Computed values

Compound; Symmetry; System; Functional; Remark; Result; observed
CSe2; Pbcn; -; DD-r2SCANH; -; calculated band gap Eg 4.23 eV; -
Ge1 S4 Sr2; No. 11; -; B3LYP; -; calculated band gap Eg 3.87 eV; -
Cs1 I6 Rb1 Sn1; No. 129; -; HSE06; doubtful: it includes the strain energy of another functional's geometry; E − E(F4̄3m ordering) -0.899 meV atom⁻¹; -
L10 FeNi; No. 123; -; LDA; doubtful: it includes the strain energy of another functional's geometry; E − E(CsCl-type) -176.9 meV atom⁻¹; -
Br2 Cd1 I4 In1 Rb1; No. 5; (001) in-plane biaxial strain of -1.5%; HSE06; -; "calculated Eg (direct) 3.064 eV; E_strain 1.864 meV atom⁻¹; average in-plane stress (σxx + σyy)/2 (tensile > 0) -0.402 GPa"; -
B3 Rb1 S5; No. 1; -; r2SCAN-L; -; calculated Eg (direct) 2.775 eV; -
CdPbHg6Se8; Pm; -; HSE06; -; "calculated Eg (direct) 0.976 eV; median of the optical transition energies 4.098 eV"; -
La1 Li2 Na1 P2; No. 164; -; r2SCAN; -; cell volume per atom 19.1 Å^3/atom; -
Ge3 Pb1; No. 115; (110) in-plane biaxial strain of -1%; PBEsol; -; "average DOS within approximately ±0.2 eV of the Fermi level 0.115 states/eV per atom; E_strain 1.304 meV atom⁻¹; average in-plane stress (σxx + σyy)/2 (tensile > 0) -0.793 GPa"; -
Cu3 V1; No. 194; -; PBEsol+SOC; "not the ground state; doubtful: it includes the strain energy of another functional's geometry"; total energy with respect to the Fm3̄m structure 56.15 meV atom⁻¹; -
Cs4TlBi3; Pmm2; -; r2SCAN; -; cell volume per atom 52.1 Å^3/atom; -
BaCaSnBiO6; F-43m; -; rSCAN; -; average DOS within approximately ±0.2 eV of the Fermi level 0.108 states/eV per atom; -
Co1 Pd3 Y2; No. 166; -; LDA; -; magnetization M 0.15 μB/atom; -
eta2-AlCu; C2/m; -; r2SCAN; -; average DOS within approximately ±0.2 eV of the Fermi level 0.197 states/eV per atom; -
La1 Mn1 Pb2 Ti1; No. 119; -; r2SCAN; "not the ground state; doubtful"; calculated band gap Eg 0.00 eV; -
Mo1 S8 Sn2 W1; No. 156; uniaxial [11̄00] strain of -1.5%, laterally clamped; rev-vdW-DF2; -; "average nearest-neighbor distance 2.494 angstrom; shortest Mo–neighbor distance in the first coordination shell 2.448 angstrom; maximum first-shell Mo–neighbour separation r_max 2.462 angstrom"; -
As1 Hf2 Mg2 Sb1; No. 63; (001) in-plane biaxial strain of +0.5%; r2SCAN-L; -; average DOS within approximately ±0.4 eV of the Fermi level 0.425 states/eV per atom; -
Au5 Cr1; No. 65; -2.4% axial strain in the [010] direction; PBEsol+DMFT; -; calculated band gap Eg 0.00 eV; -
Nb2 O5; No. 2; 16 GPa; AK13; -; harmonic mean of the directional hole effective masses 1.266 m_0; -
Sc2GeO4; Fd-3m; at 8 GPa; r2SCAN; -; calculated band gap Eg 2.01 eV; -
Ag1 Al1 Cd2 Se4; No. 1; 54% unlike-species pairs, P1 ordering; PBEsol; -; cell volume per atom 26.2 Å^3/atom; -
Cd1 H3 I3 S1; No. 1; -; HSE06+D3(BJ); -; calculated Eg (direct) 3.124 eV; -
Nb1 Re4 Ta2; No. 12; -; vdW-DF2; -; heat of formation -0.19 eV per atom; -
C₄H₁₀N₁₂O₈; No. 15; 1.5 GPa; PBEsol+D3(BJ); doubtful: the k-points may have missed a band edge, or a crossing of bands; harmonic mean of the directional hole effective masses 2.277 m_0; -
Be1 Cd1 Hg1 Te3; No. 156; -; MACE-MPA-0 (machine-learned potential); -; cell volume per atom 32.0 Å^3/atom; -
Sc3Ni2Ag; P4/mmm; -; HSE06; -; calculated band gap Eg 0.00 eV; -
Bi1 Ni1 Sn1; No. 166; -; rVV10; -; calculated band gap Eg 0.00 eV; -
N4 Nb2 V1 Zr1; No. 10; collinear AFM, moments changing sign from one (100) plane to the next; r2SCAN; -; "average DOS within approximately ±0.4 eV of the Fermi level 0.450 states/eV per atom; largest local magnetic moment (spin contribution) 1.934 Bohr magnetons; ΔE with respect to the FM-initialized state 15.97 meV per V atom"; -
Ir1 Sn4; No. 68; -2% axial strain in the [001] direction; PET-OMat-S (machine-learned potential); -; cell volume per atom 23.6 Å^3/atom; unstrained Ir1 Sn4 (I41/acd): volume = 22.66 Å³/atom (diffraction)
Al5GaP5As; Pmm2; -; HSE12s; -; calculated band gap Eg 2.09 eV; -
Al6 S1 Se5; No. 156; (0001) in-plane biaxial strain of -1.5%; HSE06+D3; -; cell volume per atom 24.2 Å^3/atom; -
Bi2 Ge2 S5; No. 164; (0001) in-plane biaxial strain of -1.2%; LDA; -; "E_strain 2.450 meV atom⁻¹; average in-plane stress (σxx + σyy)/2 (tensile > 0) -1.433 GPa"; -